Simulation summary

At the PET-MAD-S 1.6 (machine-learned potential) level, the (010) surface of Hf2Ta3C5 (Immm) (4.5 Å film) shows an E_surf of 1.92 J/m².
At the r²SCAN level, BaLi₂GeS₄ (I-42m, #121) shows a theoretical direct band gap of 2.580 eV. Experiment gives it a band gap of 3.66 eV (powder).
At the SevenNet-l3i5 (machine-learned potential) level, Sn₂GeW₃O₁₅ (Cm, #8) shows a θ_D from elastic constants of 383.8 K.
At the rVV10 level, substitutional Ru on the Os site in thorium osmium silicide (ThOs₂Si₂) (I4/mmm, #139) (substitution level 1/10) shows a DOS within ~0.4 eV of E_F of 0.481 states/eV per atom.
At the r²SCAN level, a neutral Sb-site vacancy (site 6 of 8) in ordered In₀.₃₇₅Ga₀.₆₂₅Sb (Pm, #6) (32 atoms/cell) (remark: doubtful: the moment doesn't fit the electron count, so bands are partly filled on this k-mesh) shows a total spin magnetic moment of the cell of 0.775 Bohr magnetons and a largest on-site spin moment of 0.072 Bohr magnetons.
At the GGA-PBE level, Al₄P₂AsSb (Cm, #8) shows a theoretical band gap of 0.80 eV.
At the GGA-PBE level, the (010) surface of KCNS (Pbcm, #57) (t_film = 16.4 Å) (remark: doubtful: it includes the strain energy of another functional's geometry) shows an E_surf of 0.16 J/m².
At the optB88-vdW level, a 2D form of SnGeHf₂O₆ (remark: doubtful) shows an ionisation energy of 5.95 eV.
At the GGA-PBE level, the (110) surface of gamma-TiAl (P4/mmm, #123) (t_film = 8.0 Å) shows an E_surf of 1.66 J/m².
At the rev-vdW-DF2 level, a 2D form of HfSeTe (P3m1, #156) (1 layer thick) shows a DOS within ~0.2 eV of E_F of 0.151 states/eV per atom.
According to GGA-PBEsol, the (010) surface of titanium vanadium silicide (TiVSi₂) (Cmmm, #65) (t_film = 4.2 Å) has a DOS within ~0.2 eV of E_F of 0.822 states/eV per atom.
According to HSE06@PBE, a 2D form of 3R-MoSe₂ (R3m, #160) (3 layers thick) (remark: doubtful) has an ionisation energy of 5.12 eV.